Compound; Symmetry; System; Method; Remark; Result; experiment
NbVC; P3m1, trigonal; -; DFT (r2SCAN); -; volume 12.5 Å³ per atom; -
BaSrHfSnO6; Pmmm; -; DFT (r2SCAN); -; calculated smallest direct gap 4.353 eV; -
PtPd2NiSi4; Pm, monoclinic; shear strain of +1.12% between the [001] and [010] directions; DFT (PBEsol); -; "density of states within about 0.4 eV of the Fermi level 0.282 states/eV per atom; energy relative to the unstrained cell 0.520 meV/atom; shear stress 1.073 GPa"; -
niobium pentoxide; Pmmn, orthorhombic; -; DFT (LDA); doubtful: it includes the strain energy of another functional's geometry; energy relative to the I4/mmm structure -175.8 meV/atom; -
CrFeZnTl; P4mm, tetragonal; -; SevenNet-0 (machine-learned potential); not the ground state; volume 15.2 Å³ per atom; -
Ca; I4/mmm; -; PET-MAD-S 1.6 (machine-learned potential); doubtful; volume 42.8 Å³ per atom; Ca (Fm-3m): volume = 43.34 Å³/atom (diffraction)
Cd2MgSeTe2; P3m1, trigonal; -; DFT (PBE); -; "lattice constant a 4.559 Å; lattice constant c 11.10 Å; density 4.848 g/cm³; mean distance to the nearest neighbour 2.732 Å; shortest distance from Mg to its first shell of neighbours 2.589 Å; longest distance from Mg to its first shell of neighbours 2.801 Å"; -
Ta2NbCN2; Pm, monoclinic; -; MACE-MPA-0 (machine-learned potential); -; "shear modulus (Hill average) 83.14 GPa; Young's modulus (Hill average) 226.3 GPa"; -